Simulation summary

At the PET-OMat-S (machine-learned potential) level, the iron iridium nickel silicide Fe₄IrNiSi₂ (space group P-4m2) (remark: without LO-TO splitting) shows a highest-frequency Γ mode without LO–TO splitting of 328 cm^-1. According to AM05, the ruthenium platinum nickel silicide RuPt₄NiSi₄ (space group Amm2) (remark: doubtful: it includes the strain energy of another functional's geometry) has a formation energy from the elements of -0.62 eV/atom. At the BLYP level, GeBi₂Se₂Te₂ (space group R-3m) shows a theoretical band-gap energy of 0.00 eV. According to r2SCAN+D3(BJ), C₄H₅N₃O₅ (space group P-1) (at 1 GPa) has an atomic volume of 8.9 A^3/atom. In the lab, C4H5N3O5 (P-1) at ambient pressure shows a volume of 9.84 Å³/atom (170 K, diffraction).